Calculated properties

Q: What does HSE06@PBE give for a nanosheet of Sn2GeZnO4?
A: The theoretical energy band gap is 3.38 eV.

Task: estimate the LDA (VWN) result for CdMnTe2 [P-3m1].
Answer: density of states within about 0.2 eV of the Fermi energy 0.687 states/eV per atom, mean Fermi velocity ⟨vF⟩ 3.608 10⁵ m/s, electron spin polarization in an energy window around EF -11.60 % and highest spin magnetic moment among all atomic sites 3.834 μ_B

Q: What does r2SCAN meta-GGA give for Hg2NaAlAs2 [Ibam] (on the lattice of K2NaAlAs2)?
A: The density of states within about 0.4 eV of the Fermi energy is 0.338 states/eV per atom.

In experiments on WCo3 (P63/mmc), the volume is 11.69 Å³/atom (diffraction).
Task: estimate the DFT (PBEsol) result for WCo3 [Pmmm] (spins ferromagnetic).
Answer: volume per atom 11.4 Å^3/atom

Task: estimate the DFT (PBE) result for RbNbF3 [Pm-3m] (uniaxial strain ε = -1.2% along [110]).
Answer: density of states within about 0.2 eV of the Fermi energy 1.230 states/eV per atom, strain energy per atom 0.038 meV per atom and longitudinal stress in uniaxial tension (+) or compression (−) 0.058 GPa

Task: estimate the GLLB-SC result for Sr2PbSnO6 [I4/m] (at 6 GPa).
Answer: average electron effective mass 0.32 m_e

Q: What does DFT (PBE) give for LuMnC2 [Pnma]?
A: The volume per atom is 10.3 Å^3/atom.

In experiments on unstrained SiO2 (P3221), the volume is 12.54 Å³/atom (diffraction).
Q: What does DFT (PBE) give for SiO2 [I4_1/amd] (uniaxial strain ε = -0.8% along [100])?
A: The volume per atom is 8.8 Å^3/atom.